DFT results

CoCl2 [P-3m1], sheet, 1 layer
functional: rev-vdW-DF2
highest spin moment of any atom: 2.482 μ_B

Al$_{3}$Ga$_{5}$Te$_{4}$Se$_{2}$S$_{2}$, ultrathin sheet
functional: HSE06+D3(BJ)
calculated bandgap energy: 2.5 eV

LuGaB4 [Cmmm]
functional: GGA-PBEsol
G$_{H}$: 107.3 GPa
E$_{VRH}$: 267.1 GPa
highest Γ-point phonon frequency of the simulation cell: 987.8 cm-1
polycrystalline Poisson's ratio ν (Hill average): 0.244
speed of sound (longitudinal, polycrystalline): 6.290 km s⁻¹
polycrystalline transverse sound velocity: 3.659 km s⁻¹

lithium iron phosphide LiFeP [P4/nmm, no. 129], neutral iron monovacancy (V$_{\mathrm{Fe}}$), 24-atom supercell, elemental reference states
functional: GGA-PBEsol
ΔE$_{f}$: 1.7 eV

titanium iridium silicide TiIrSi$_{2}$ [Pmn2$_{1}$, no. 31], (100) slab, slab thickness = 7.9 Å
functional: GGA-PBE
workfunction: 4.7 eV

(100) Mg$_{5}$SSe$_{3}$Te surface [Imm2, no. 44], slab thickness = 6.4 Å
functional: TPSS
remark: doubtful: it includes the strain energy of another functional's geometry
surface energy: 0.5 J/m²

cadmium zinc oxide CdZn$_{3}$O$_{4}$ [P3m1, no. 156], (11$\bar{2}$0) slab, slab thickness = 8.2 Å
functional: r²SCAN
remark: doubtful: it includes the strain energy of another functional's geometry
surface energy: 0.9 J/m²

(110) full-Heusler VMn$_{2}$Si surface, slab thickness = 5.9 Å
functional: GGA-PBE
remark: doubtful
total magnetic moment per atom: 0.6 μB/atom

(010) monoclinic lithium metazirconate surface [C2/c, no. 15], slab thickness = 9.1 Å
functional: r²SCAN
calculated E$_{g}$ (direct): 3.642 eV
lab value: bulk Li2ZrO3 (C2/c): smallest direct gap 5.5 eV (powder, UV-vis diffuse reflectance)

lithium carbide LiC$_{6}$ [P6/mmm, no. 191], neutral lithium monovacancy (V$_{\mathrm{Li}}$), supercell of 42 atoms
functional: r2SCAN+D4
remark: doubtful
density of states within about 0.4 eV of the Fermi energy: 0.156 states/eV per atom

Ni-Cu compound NiCu [P$\bar{6}$m2, no. 187], (11$\bar{2}$0) slab, slab thickness = 3.7 Å
functional: GGA-PBEsol
workfunction: 4.7 eV

palladium nickel silicide PdNiSi$_{2}$ [P2$_{1}$/m, no. 11], (001) slab, slab thickness = 5.8 Å
functional: rev-vdW-DF2
workfunction: 4.8 eV

RbLiO [P63/mmc], (11-20) surface, 3.4 Å film
functional: HSE06@PBE
calculated bandgap energy: 2.0 eV

In$_{4}$AsPSb$_{2}$ [Pm, no. 6]
functional: GGA-PBEsol
remark: doubtful
Debye temperature from elastic constants: 221.2 K

tantalum vanadium selenide Ta$_{3}$VSe$_{8}$ [C2/m, no. 12], ultrathin sheet, 1L
functional: LDA
remark: doubtful: it includes the strain energy of another functional's geometry
enthalpy of formation: -0.7 eV/atom

magnesium zinc cadmium oxide Mg$_{8}$ZnCdO$_{10}$ [C2/m, no. 12]
functional: MACE-MPA-0 (machine-learned potential)
K$_{0}$: 147 GPa

Pd-Ni-Ga-Al compound PdNiGaAl [P4mm, no. 99], (110) slab, slab thickness = 8.3 Å
functional: GGA-PBEsol
workfunction: 4.8 eV

BiSbSeTe2 [C2/m], sheet, 1 layer
functional: r2SCAN+D4
E$_{vac}$ − E$_{VBM}$: 5.3 eV

(101) dicobalt boride surface [I4/mcm, no. 140], slab thickness = 4.8 Å
functional: GGA-PBEsol
total magnetic moment per atom: 0.7 μB/atom

Mn-Co compound MnCo$_{3}$ [P4/mmm, no. 123], (110) slab, slab thickness = 5.9 Å
functional: WC
total magnetic moment per atom: 2.1 μB/atom

Pd-Ni compound PdNi [R$\bar{3}$m, no. 166], aluminum-for-nickel substitution (Al$_{\mathrm{Ni}}$), 25% Al-doped
functional: LDA
net spin magnetic moment per cell: 1.486 μ_B
highest spin moment of any atom: 0.398 μ_B

Fe7Co [Im-3m], Ni substituting for Co, 1 in 4
functional: TPSS
remark: doubtful: it includes the strain energy of another functional's geometry
ΔE$_{sub}$: 0.3 eV

tantalum niobium carbide Ta$_{3}$Nb$_{2}$C$_{5}$ [R$\bar{3}$m, no. 166]
functional: GGA-PBE
enthalpy of formation: -0.6 eV/atom

(110) gallium antimonide surface, slab thickness = 8.8 Å
functional: GGA-PBE
E$_{vac}$ − E$_{VBM}$: 4.6 eV
lab value: ionisation energy 4.76 eV (single crystal, (110) face, photoelectric threshold)